Formula, Symmetry, observed, Method, Remark, Result
CdCr2Te4, Fd-3m, -, DFT-r2SCAN, -, maximum local magnetic moment 3.18 μ_B; magnetization 0.35 T; energy gain of the FM state over the most stable alternative spin configuration 18 meV per magnetic atom
TiV₃O₉, Cc, -, DFT-HSE06, the magnetic order is undecided, maximum local magnetic moment 0.65 μ_B; magnetization 0.06 T; energy gain of the FM state over the most stable alternative spin configuration 0.0 meV per magnetic atom
K3Fe2Se4, Pnma, -, r2SCAN+rVV10, -, maximum local magnetic moment 3.46 μ_B; magnetization 0.00 T; energy gain of the FM state over the most stable alternative spin configuration -148 meV per magnetic atom
MnAl₃, I4/mmm, -, DFT-r2SCAN, -, maximum local magnetic moment 2.91 μ_B; magnetization 0.00 T; magnitude of the spin polarization at the Fermi level 0.00 %; energy gain of the FM state over the most stable alternative spin configuration -40.9 meV per magnetic atom
olivine FePO₄, Pnma, "ordered moment 4.15 μB (for Fe, at 2 K, by neutron diffraction, on a powder)", r2SCAN+U, -, maximum local magnetic moment 3.97 μ_B; magnetization 0.00 T; energy gain of the FM state over the most stable alternative spin configuration -56 meV per magnetic atom
orthorhombic perovskite ScVO₃, -, -, DFT-HSE06, -, maximum local magnetic moment 1.51 μ_B; magnetization 0.00 T; energy gain of the FM state over the most stable alternative spin configuration -2 meV per magnetic atom
Ti₂MoTl, P4/mmm, -, DFT-r2SCAN, the magnetic order is undecided, maximum local magnetic moment 0.18 μ_B; magnetization 0.00 T; magnitude of the spin polarization at the Fermi level 0.00 %; energy gain of the FM state over the most stable alternative spin configuration -2 meV per magnetic atom
Rb₂CoPd₂S₄, Fmmm, -, DFT-HSE06, the magnetic order is undecided, maximum local magnetic moment 1.07 μ_B; magnetization 0.00 T; energy gain of the FM state over the most stable alternative spin configuration -1 meV per magnetic atom
Mn₂Ti₃O₈, C2/m, -, DFT-HSE06, -, maximum local magnetic moment 4.23 μ_B; magnetization 0.00 T; energy gain of the FM state over the most stable alternative spin configuration -3 meV per magnetic atom
Rb₆Li₂MnW₆O₂₄·12H₂O, R3̄m, -, r2SCAN+U+rVV10, the magnetic order is undecided, maximum local magnetic moment 2.70 μ_B; magnetization 0.04 T; energy gain of the FM state over the most stable alternative spin configuration 0.0 meV per magnetic atom
Ca₆Co₃RuO₁₂, R32, -, r2SCAN+U, -, maximum local magnetic moment 2.58 μ_B; magnetization 0.00 T; energy gain of the FM state over the most stable alternative spin configuration -8 meV per magnetic atom
Y₄CoSn₈, Pmm2, -, DFT-r2SCAN, -, maximum local magnetic moment 0.71 μ_B; magnetization 0.00 T; magnitude of the spin polarization at the Fermi level 0.00 %; energy gain of the FM state over the most stable alternative spin configuration -11 meV per magnetic atom
GdCuO₂, R3̄m, -, r2SCAN+U, -, maximum local magnetic moment 6.86 μ_B; magnetization 0.00 T; energy gain of the FM state over the most stable alternative spin configuration -4 meV per magnetic atom
CrFeP, Pnma, -, DFT-r2SCAN, -, maximum local magnetic moment 2.64 μ_B; magnetization 0.00 T; energy gain of the FM state over the most stable alternative spin configuration -295 meV per magnetic atom
FeAlTiO₅, Cmc2₁, -, r2SCAN+U, -, maximum local magnetic moment 3.88 μ_B; magnetization 0.00 T; energy gain of the FM state over the most stable alternative spin configuration -95 meV per magnetic atom
zinc-blende MnS, -, "ordered moment 5 μB (β, zinc blende, for Mn)", DFT-r2SCAN, -, maximum local magnetic moment 4.12 μ_B; magnetization 0.00 T; energy gain of the FM state over the most stable alternative spin configuration -195 meV per magnetic atom